- zinc-blende AlP (space group F-43m), biaxially strained by -0.8% in the (110) plane: GFN1-xTB (tight binding) (remark: without LO-TO splitting) ω_max(Γ) 380 1/cm [observed: unstrained AlP (F-43m): zone-centre TO phonon = 54.6 meV (300 K)]
- layered NbLiO2, biaxially strained by +1.5% in the (0001) plane: PET-MAD-S 1.6 (machine-learned potential) cell volume per atom 10 Å³/atom [observed: unstrained NbLiO2 (P63/mmc): volume = 9.66 Å³/atom (diffraction)]
- WIn (space group Pm-3m): LDA calculated bandgap energy 0.0 eV
- LaGe2 (space group P6/mmm): LDA cell volume per atom 23 Å³/atom
- delta-TiH2 (space group Fm-3m): MACE-MPA-0 (machine-learned potential) cell volume per atom 7 Å³/atom [observed: volume = 7.42 Å³/atom (diffraction)]
- hcp Sc (space group P63/mmc): PBEsol D_calc 3.160 g/cm3, mean nearest-neighbor separation 3.169 angstrom, unit-cell parameter a 3.275 angstrom, unit cell dimension c 5.086 angstrom, mean distance d_avg of the 12 nearest atoms from the Sc site 3.222 angstrom [observed: density = 2.989 g/cm³ (hexagonal), a = 3.309, c = 5.255 Å (hcp)]
- MoZrN (space group P3m1): MACE-MPA-0 (machine-learned potential) enthalpy of formation -0.7 eV per atom
- NaN3 (space group R-3m): PBEsol (remark: without LO-TO splitting) ω_max(Γ) 2213 1/cm
- HgAs2O6 (space group P-31m): PBEsol cell volume per atom 12 Å³/atom [observed: volume = 11.28 Å³/atom (293 K, diffraction)]
- HfSe2 (space group P21/c): PBE calculated bandgap energy 0.5 eV [observed: HfSe2 (P-3m1): band gap = 1.0 eV (295 K, scanning tunnelling spectroscopy)]
- w-BN (space group P63mc), +1.6% biaxial strain in the (11-20) plane, other dimensions held: PET-OMat-S (machine-learned potential) E_strain 9.112 meV atom⁻¹, average in-plane stress (σ_xx + σ_yy)/2 (tensile > 0) 14.77 GPa
- rutile SnO2 (space group P42/mnm), biaxially strained by +1.5% in the (001) plane: optB86b-vdW hole effective mass m_h* harmonically averaged over directions 1.464 mₑ, E_strain 4.398 meV atom⁻¹, average in-plane stress (σ_xx + σ_yy)/2 (tensile > 0) 4.030 GPa